Calculated properties

Within M06-SX, Se2I in C2/m, monoclinic is found to have a theoretical bandgap of 1.51 eV.
PdCuIn2 in Fm-3m, cubic was studied in MACE-MPA-0 (machine-learned potential), where its formation enthalpy equals -0.19 eV per atom.
Experiment gives unstrained CdSe (P63mc) a volume of 28.05 Å³/atom (diffraction). rock-salt cadmium selenide (+2.4% (110) biaxial strain) was studied in DFT-HSE06, where its average volume per atom equals 23.7 Å³/atom.
FeCo5Ge2 in I4/mmm, tetragonal was studied in DFT-PBEsol, where its formation enthalpy equals -0.10 eV per atom.